Calculated properties

LDA run on Ba2LaAl3O9 (space group P-3m1) finished: volume = 11.2 A^3/atom
GFN1-xTB (tight binding) run on Ge5Si7 (space group P3m1), -0.5% isotropic strain within the (10-10) plane finished: volume = 22.8 A^3/atom
PET-MAD-S 1.6 (machine-learned potential) run on B11 TiAg (space group P4/nmm), +1.5% uniaxial strain along [100] finished: volume = 17.3 A^3/atom; vs expt.: unstrained TiAg (P4/mmm): volume 17.17 Å³/atom (diffraction)
PBE+D3(BJ) run on In3GaSe4 (space group P3m1), +0.75% uniaxial deformation along [1-100] finished: volume = 28.3 A^3/atom
PBEsol run on Th2AlH4 (space group I4/mcm) finished: volume = 13.1 A^3/atom
SevenNet-l3i5 (machine-learned potential) run on Pb2ZrTiO6 (space group P4/mmm), Cmmm starting structure finished: volume = 13.7 A^3/atom
PET-OMat-S (machine-learned potential) run on SiIn (space group I-4m2), at 1.5 GPa finished: volume = 21.1 A^3/atom
rev-vdW-DF2 run on GeZnSSe (space group P-6m2) finished: volume = 26.3 A^3/atom
PET-OMat-S (machine-learned potential) run on GeSi6C (space group Pm) finished: volume = 17.9 A^3/atom
MACE-MPA-0 (machine-learned potential) run on Sn2PbSi (space group Pmm2), -1.5% biaxial strain in the (001) plane finished: volume = 32.3 A^3/atom
PBEsol run on Sn3N4 (space group I-43d) finished: volume = 14.6 A^3/atom
GFN1-xTB (tight binding) run on Ga2AlP3 (space group C222_1) finished: volume = 22.1 A^3/atom
r2SCAN run on NaLi2Bi3S6 (space group C2/m), -1.5% isotropic strain within the (010) plane finished: volume = 21.9 A^3/atom
r2SCAN run on In3PSb2 (space group I4/mmm), pressure: 2 GPa finished: volume = 25.1 A^3/atom
r2SCAN run on wurtzite SiGe (space group P63mc) finished: volume = 21.3 A^3/atom
PBE run on ScGaN2 (space group P4/mmm) finished: volume = 10.8 A^3/atom
PBEsol run on CrHfCN (space group P4/mmm) finished: volume = 10.4 A^3/atom
GFN1-xTB (tight binding) run on anatase TiO2, -2% uniaxial deformation along [001] finished: volume = 10.1 A^3/atom; vs expt.: unstrained TiO2 (I41/amd): volume 11.36 Å³/atom (diffraction)
PBE+D3(BJ) run on rock salt LaN finished: volume = 18.5 A^3/atom; vs expt.: volume 18.62 Å³/atom (diffraction)
PBE run on ScTi6W (space group P-6m2) finished: volume = 17.7 A^3/atom
PBE+D3(BJ) run on AlB3As4 (space group Imm2) finished: volume = 19.0 A^3/atom
PBE run on Ni2GeSi (space group Pmc21) finished: volume = 13.0 A^3/atom
PET-OMat-S+D3(BJ) (machine-learned potential) run on Sn4Se5S3 (space group Cm), -0.5% uniaxial deformation along [100] finished: volume = 24.9 A^3/atom
PBEsol run on ZrTiO4 (space group Pc), +0.75% uniaxial deformation along [100] finished: volume = 10.9 A^3/atom